Ir5InAl4 (110) in No. 123, 8.4 Å thick
functional: HSE06
calculated band gap: 0.00 eV

HfGeN2O in No. 8, Sb_N center (next to 2 Ge and 1 Hf), 1 out of 14
functional: rev-vdW-DF2
remark: doubtful: it includes the strain energy of another functional's geometry
energy of substitution: 1.41 eV

Fe2Co2Ni (100) in No. 107, 6.1 Å thick
functional: PBEsol
surface formation energy: 2.80 J/m²

Pt3AgCu4 in Pmm2
functional: SevenNet-l3i5 (machine-learned potential)
Debye characteristic temperature from elastic data: 250.3 K

PdNb2S6 in No. 12, P_S center (site 1 of 3), 1 out of 18
functional: r²SCAN+D3(BJ)
average DOS within approximately ±0.4 eV of the Fermi level: 0.162 states/eV per atom

HfZr3S8 in No. 166, freestanding sheet, 1-layer-thick film
functional: HSE06+D3
cleavage energy: 0.22 J/m²

Pt2Ni12Si7 in No. 174
functional: SevenNet-l3i5 (machine-learned potential)
K_0: 207 GPa

gamma-MnO2 in C2/m
functional: r2SCAN
remark: not the ground state
cell volume per atom: 9.7 Å3/atom
experiment: volume 9.73 Å³/atom (diffraction)

V2MoMn in No. 216
functional: SevenNet-0 (machine-learned potential)
c11: 257.2 GPa
c12: 180.3 GPa
c44: -2.73 GPa

Ti4CrAlN2 in P-6m2, (11-20) surface, 5.9 Å film
functional: LDA
remark: doubtful
calculated band gap: 0.00 eV

HfAuAl in P-6m2, (11-20) surface, 6.6 Å film
functional: HSE06
vacuum work function: 4.49 eV

SnPtS3Se in No. 8, freestanding sheet, 1-layer-thick film
functional: HISS+SOC
calculated band gap: 2.58 eV

nickel tantalate in No. 136, P_Ni center, 1 out of 4
functional: r2SCAN
lattice constant a: 4.759 Å
c lattice constant: 9.150 Å
mean distance between the dopant and its 6 nearest neighbours: 2.134 Å
relative change in volume per atom: 2.067 %

B2 TiRu in No. 221
functional: PBEsol+SOC
average DOS within approximately ±0.4 eV of the Fermi level: 0.299 states/eV per atom

Sc5Ga2Sn in No. 69, V_Sn^0 center, 32-atom supercell, elemental reference states
functional: r²SCAN+SOC
energy of formation: 3.87 eV

Pd4Au3 (010) in No. 71, 9.9 Å thick
functional: HSE06
average DOS within approximately ±0.2 eV of the Fermi level: 0.482 states/eV per atom

spinel ZnGa2O4 in Fd-3m, Rh substituting for Zn, 25% Rh
functional: r2SCAN
cell spin magnetic moment: 3 μ_B
max. atomic spin moment m_s: 2.011 μ_B

HgZn3Se2Te2 in No. 160, Cd_Zn center (site 2 of 3), 1 out of 12
functional: HSE03
calculated largest eigenvalue gap in the neighborhood of the Fermi level: 0.322 eV
calculated gap between the highest occupied and lowest unoccupied levels: 0.322 eV

AlB2-type manganese diboride, Pd_Mn center, 1 out of 8
functional: r²SCAN+rVV10
remark: not the ground state
energy of substitution: 2.36 eV

ZrWN2 in P-6m2, neutral W-on-Zr antisite, 32-atom cell
functional: r2SCAN
average outward movement of the atoms coordinating the defect site: -0.090 Å
greatest distance moved by any host atom: 0.321 Å

SrMg2Cu2Sn2 in No. 166
functional: r2SCAN
lattice constant a: 4.527 Å
c lattice constant: 26.66 Å
density: 5.273 g/cm^3
mean distance to the closest neighbouring atom: 2.801 Å
shortest interatomic distance: 2.642 Å

InCuHfSe3 in Cmcm, neutral In-on-Cu antisite, 36-atom cell
functional: r2SCAN
average outward movement of the atoms coordinating the defect site: 0.128 Å
greatest distance moved by any host atom: 0.186 Å

CeH2P2O6 in P-3m1
functional: TM
calculated lowest direct band-gap energy E_dir: 1.427 eV

RuCo2Pt2Al5 in No. 38
functional: HSE06
average DOS within approximately ±0.4 eV of the Fermi level: 0.210 states/eV per atom

Pd7PtSn in Fmm2
functional: SevenNet-l3i5 (machine-learned potential)
formation energy from the elements: -0.24 eV/atom

Ga6Te3SeS2 in No. 8, freestanding sheet, 1-layer-thick film
functional: HLE16
calculated band gap: 2.25 eV

RuRh6Pd in No. 123, V_Rh^0 center (next to 2 Pd, 8 Rh and 2 Ru), 32-atom supercell, elemental reference states
functional: HSE06
remark: doubtful: it includes the strain energy of another functional's geometry
energy of formation: 2.09 eV

FeGeOS (010) in No. 19, 7.2 Å thick
functional: HISS
max. atomic spin moment m_s: 3.349 μ_B

Pt7Ag4 in C2/m
functional: LDA
remark: doubtful: it includes the strain energy of another functional's geometry
formation energy from the elements: 0.01 eV/atom

Nb6AsPS12 in No. 6
functional: HSE06
calculated band gap: 0.00 eV

Cd7HgS6Se2 in P3m1, P substituting for Se (next to 4 Cd), 1 in 6
functional: r2SCAN
remark: doubtful
cell spin magnetic moment: 0.195 μ_B
max. atomic spin moment m_s: 0.058 μ_B

Rh5Ge2Si (100) in No. 55, 5.4 Å thick
functional: HSE06
average DOS within approximately ±0.2 eV of the Fermi level: 0.516 states/eV per atom